1. V3CrC4 (Pm-3m, #221): r2SCAN meta-GGA largest atomic moment 1.88 μB, magnetisation 0.30 T, size of the spin polarisation at Fermi level 32 %, lead of parallel spins over the best other order 64 meV per magnetic atom
2. Hf7Ti2Bi6 (P-3c1, #165): r2SCAN meta-GGA largest atomic moment 0.76 μB, magnetisation 0.00 T, size of the spin polarisation at Fermi level 0.00 %, lead of parallel spins over the best other order -20 meV per magnetic atom
3. K6Ir2O9 (P21/c, #14): r2SCAN meta-GGA largest atomic moment 0.68 μB, magnetisation 0.00 T, lead of parallel spins over the best other order -4 meV per magnetic atom
4. ThCo4Pb (I-4m2, #119): r2SCAN meta-GGA largest atomic moment 1.75 μB, magnetisation 0.72 T, size of the spin polarisation at Fermi level 66 %
5. TaW30N48 (P-31m, #162): r2SCAN meta-GGA largest atomic moment 0.13 μB, magnetisation 0.03 T, size of the spin polarisation at Fermi level 16 %, lead of parallel spins over the best other order 6 meV per magnetic atom
6. Co2Pd2Pt (I4/mmm, #139): r2SCAN meta-GGA largest atomic moment 2.23 μB, magnetisation 0.89 T, size of the spin polarisation at Fermi level 56 %, lead of parallel spins over the best other order 30.3 meV per magnetic atom
7. CaNiO2 (R-3m): r²SCAN+U largest atomic moment 1.70 μB, magnetisation 0.00 T, lead of parallel spins over the best other order -1 meV per magnetic atom
8. Li3Ni2 (R-3m, #166): DFT (PBEsol) (remark: the magnetic order is undecided) largest atomic moment 0.21 μB, magnetisation 0.07 T, size of the spin polarisation at Fermi level 14 %, lead of parallel spins over the best other order 0.0 meV per magnetic atom
9. Na2Ni2C6O15 (R-3c, #167): r²SCAN+U (remark: the magnetic order is undecided) largest atomic moment 1.74 μB, magnetisation 0.00 T, lead of parallel spins over the best other order -1 meV per magnetic atom
10. AgCr2F7 (Imma, #74): r2SCAN meta-GGA largest atomic moment 2.38 μB, magnetisation 0.00 T, lead of parallel spins over the best other order -9 meV per magnetic atom
11. V8O6(OH)10S (P-1): r2SCAN meta-GGA (remark: the magnetic order is undecided) largest atomic moment 1.57 μB, magnetisation 0.56 T, lead of parallel spins over the best other order 0.4 meV per magnetic atom
12. Ba23Sr6CuO30 (P1): r2SCAN meta-GGA (remark: the magnetic order is undecided) largest atomic moment 0.56 μB, magnetisation 0.01 T, lead of parallel spins over the best other order 0.0 meV per magnetic atom
13. MnFeAl2 (I4/mmm, #139): r2SCAN meta-GGA largest atomic moment 3.24 μB, magnetisation 0.00 T, size of the spin polarisation at Fermi level 0.00 %, lead of parallel spins over the best other order -30.3 meV per magnetic atom [experiment: MnFeAl2 (alloy, Pm-3m): saturation moment per atom = 0.44 μB (2 K, SQUID)]
14. Mg8Hg3NbTe12 (P1): r²SCAN+rVV10 largest atomic moment 1.82 μB, magnetisation 0.00 T, lead of parallel spins over the best other order -2 meV per magnetic atom
15. Sc2Co3Ga (P63/mmc, #194): r2SCAN meta-GGA largest atomic moment 1.67 μB, magnetisation 0.50 T, size of the spin polarisation at Fermi level 61 %, lead of parallel spins over the best other order 8 meV per magnetic atom
16. KSr5Mn6O18 (Cmcm, #63): r2SCAN meta-GGA (remark: the magnetic order is undecided) largest atomic moment 2.32 μB, magnetisation 0.00 T, size of the spin polarisation at Fermi level 0.00 %, lead of parallel spins over the best other order -78.1 meV per magnetic atom
17. MnGaO3 (Ibca, #73): HSE06 hybrid DFT largest atomic moment 3.32 μB, magnetisation 0.00 T, lead of parallel spins over the best other order -29 meV per magnetic atom
18. Co2(SeO3)(TeO3) (R3, #146): r²SCAN+U+rVV10 largest atomic moment 2.59 μB, magnetisation 0.00 T, lead of parallel spins over the best other order -5 meV per magnetic atom
19. Co24OsPt23 (Cmmm, #65): r2SCAN meta-GGA largest atomic moment 2.21 μB, magnetisation 1.08 T, size of the spin polarisation at Fermi level 51 %, lead of parallel spins over the best other order 15 meV per magnetic atom
20. Na5Al32Ge4 (P4mm, #99): r²SCAN+rVV10 (remark: the magnetic order is undecided) largest atomic moment 0.06 μB, magnetisation 0.01 T, size of the spin polarisation at Fermi level 1 %
21. Lu3V8PO24 (P1, #1): HSE06 hybrid DFT largest atomic moment 0.75 μB, magnetisation 0.00 T, lead of parallel spins over the best other order -2.1 meV per magnetic atom
22. CoPd2 (P4/nmm, #129): r2SCAN meta-GGA (remark: the magnetic order is undecided) largest atomic moment 2.16 μB, magnetisation 0.72 T, size of the spin polarisation at Fermi level 63 %, lead of parallel spins over the best other order 5 meV per magnetic atom
23. SrLa15Ni8O32 (P1, #1): r²SCAN+U (remark: the magnetic order is undecided) largest atomic moment 1.61 μB, magnetisation 0.05 T, lead of parallel spins over the best other order -32 meV per magnetic atom
24. Mn4GaAl5 (C2/m, #12): r2SCAN meta-GGA largest atomic moment 3.04 μB, magnetisation 0.89 T, size of the spin polarisation at Fermi level 18 %, lead of parallel spins over the best other order 24 meV per magnetic atom
25. BaZrSn (P4/nmm, #129): r²SCAN+rVV10 largest atomic moment 0.80 μB, magnetisation 0.00 T, size of the spin polarisation at Fermi level 0.00 %, lead of parallel spins over the best other order -7 meV per magnetic atom
26. KCu6O8 (Pmmm, #47): r2SCAN meta-GGA (remark: the magnetic order is undecided) largest atomic moment 0.48 μB, magnetisation 0.00 T, size of the spin polarisation at Fermi level 0.00 %, lead of parallel spins over the best other order -18 meV per magnetic atom
27. orthorhombic perovskite ScVO3: HSE06 hybrid DFT largest atomic moment 1.51 μB, magnetisation 0.00 T, lead of parallel spins over the best other order -2 meV per magnetic atom
28. Ba(O2)2 (P63/mmc): r²SCAN+rVV10 largest atomic moment 0.41 μB, magnetisation 0.33 T, size of the spin polarisation at Fermi level 100 %, lead of parallel spins over the best other order 6 meV per magnetic atom
29. CaMn(BO3)2 (R-3, #148): HSE06 hybrid DFT (remark: the magnetic order is undecided) largest atomic moment 2.63 μB, magnetisation 0.00 T, lead of parallel spins over the best other order 0.0 meV per magnetic atom
30. Bi2NiO4 (P21/c, #14): r²SCAN+rVV10 largest atomic moment 1.62 μB, magnetisation 0.00 T, lead of parallel spins over the best other order -8 meV per magnetic atom
31. LiMoN2 (R3m, #160): r2SCAN meta-GGA (remark: the magnetic order is undecided) largest atomic moment 0.12 μB, magnetisation 0.09 T, size of the spin polarisation at Fermi level 32 %, lead of parallel spins over the best other order 2 meV per magnetic atom
32. TlAg6V5F36 (C2/m, #12): r2SCAN meta-GGA (remark: the magnetic order is undecided) largest atomic moment 0.51 μB, magnetisation 0.03 T